When Ba1 Li2 P2 Sr1 (P-3m1) is calculated with PBE0, the computed band gap is 2.4 eV.

When Br1 Cd1 H1 O1 (P6_3mc) is calculated with HISS, the computed band gap is 3.5 eV.

We ran WC on MgAuPdZn (F-43m) and found that its computed band gap is 0.0 eV.

When hexagonal tungsten carbide is calculated with HSE06, the computed band gap is 0.0 eV. When WC (P-6m2) is measured, the band gap is 0 eV (a metal, no gap).

We ran HSE06 on alpha-zinc diphosphide ([001]–[100] shear strain: +4.5%) and found that its computed band gap is 2.2 eV. Measurements on unstrained ZnP2 (P43212) find a band gap of 2.1 eV (single crystal, indirect gap).

When Li4Co (I4/m) is calculated with AM05, the computed band gap is 0.0 eV.

When Cs4BeAs2 (R-3m) (on the lattice of Cs4BeP2) is calculated with DD-RSH-CAM+SOC, the computed band gap is 2.2 eV.

When Li2SnF6 (P-31m) is calculated with HSE06, the computed band gap is 7.8 eV.

We ran GW (G0W0@r2SCAN) on Ca1 Se2 Sn1 (R-3m) and found that its computed band gap is 1.6 eV.

We ran AM05 on bcc gold and found that its computed band gap is 0.0 eV. Measurements on Au (Fm-3m) find a band gap of 0 eV (a metal, no gap).

When Hf1 Pt1 Rh2 (P4/mmm) is calculated with HSE06, the computed band gap is 0.0 eV.

When O12 Sc2 W1 Y4 (P1) is calculated with HSE06, the computed band gap is 4.9 eV.